| formula | symmetry | case | experiment | functional | remark | result |
|---|---|---|---|---|---|---|
| Ga4Sb3As | P-43m | +1% uniaxial strain along [001] | - | PBE+D3(BJ) | - | density of states within about 0.2 eV of the Fermi level 0.021 states/eV per atom |
| HfSe2 | P-3m1 | on the lattice of HfS2 | - | LDA (VWN) | - | density of states within about 0.2 eV of the Fermi level 0.143 states/eV per atom |
| MoReSe<sub>4</sub> | P-6m2, no. 187 | under an applied pressure of 3 GPa | - | r²SCAN+D3(BJ) | - | density of states within about 0.2 eV of the Fermi level 0.571 states/eV per atom |
| Pd5IrGeSi2 | Amm2 | -3% biaxial strain in the (010) plane | - | GGA-PBE | - | density of states within about 0.2 eV of the Fermi level 0.345 states/eV per atom; energy relative to the unstrained cell 8.557 meV/atom; mean in-plane stress, positive in tension -3.579 GPa |
| iron monoboride | Cmcm, no. 63 | - | FeB (Pnma): ordered moment = 1.1 μB (for Fe, 4 K, magnetisation) | GGA-PBE | - | density of states within about 0.2 eV of the Fermi level 0.774 states/eV per atom; mean Fermi velocity 2.814 10⁵ m/s; spin polarisation near the Fermi level -44.25 %; largest spin moment on one atom 1.447 μB; energy relative to the Pnma structure -2.52 meV/atom |
| C<sub>2</sub>Ge<sub>5</sub>Si<sub>3</sub> | R3m, no. 160 | ε<sub>biax</sub> = -3% in the (0001) plane | - | GFN1-xTB (tight binding) | - | density of states within about 0.2 eV of the Fermi level 0.208 states/eV per atom |
| FeNbTe<sub>4</sub> | P2/m, no. 10 | under an applied pressure of 3 GPa | - | LDA | - | density of states within about 0.2 eV of the Fermi level 0.666 states/eV per atom; spin polarisation near the Fermi level -15.75 %; largest spin moment on one atom 0.899 μB |
| D022 tantalum trialuminide | - | - | - | optB88-vdW | - | density of states within about 0.2 eV of the Fermi level 0.155 states/eV per atom; mean Fermi velocity 3.350 10⁵ m/s |
| iridium ditelluride | P-3m1, no. 164 | +3% biaxial strain parallel to (0001), zero out-of-plane strain | - | r²SCAN+rVV10 | - | density of states within about 0.2 eV of the Fermi level 0.584 states/eV per atom; mean Fermi velocity 5.609 10⁵ m/s |
| CCr<sub>2</sub>NNb<sub>2</sub> | P4mm, no. 99 | - | - | GGA-PBEsol | - | density of states within about 0.2 eV of the Fermi level 0.427 states/eV per atom |
| Se<sub>2</sub>Te<sub>4</sub>Ti<sub>3</sub> | P3m1, no. 156 | uniaxial strain ∥ [11-20]: +3% | - | PBE+D3(BJ) | - | density of states within about 0.2 eV of the Fermi level 0.442 states/eV per atom; energy relative to the unstrained cell 4.957 meV/atom; uniaxial stress, positive in tension 2.383 GPa |
| NaSn<sub>3</sub> | Pm-3m, no. 221 | uniaxial strain ∥ [001]: -2.4% | - | GGA-PBEsol | - | density of states within about 0.2 eV of the Fermi level 0.429 states/eV per atom; uniaxial stress, positive in tension -0.812 GPa |
| CoFe<sub>3</sub>Pd<sub>3</sub> | Imm2, no. 44 | with the lattice vectors of Fe<sub>3</sub>CoNi<sub>3</sub> | - | LDA | - | density of states within about 0.2 eV of the Fermi level 1.470 states/eV per atom; spin polarisation near the Fermi level 15.00 %; largest spin moment on one atom 2.394 μB |
| Ga<sub>2</sub>LiPd | Fm-3m, no. 225 | ε<sub>biax</sub> = +0.8% in the (001) plane | - | r²SCAN | - | density of states within about 0.2 eV of the Fermi level 0.213 states/eV per atom; mean Fermi velocity 11.12 10⁵ m/s; energy relative to the unstrained cell 0.349 meV/atom; mean in-plane stress, positive in tension 0.527 GPa |
| cubic Bi4Ga3Al | P-43m | - | - | GGA-PBE | doubtful | density of states within about 0.2 eV of the Fermi level 0.065 states/eV per atom |
| Ni<sub>3</sub>Pt | C2/m, no. 12 | uniaxial strain ∥ [001]: +1% | - | GGA-PBEsol | - | density of states within about 0.2 eV of the Fermi level 1.638 states/eV per atom; spin polarisation near the Fermi level -72.08 %; largest spin moment on one atom 0.700 μB |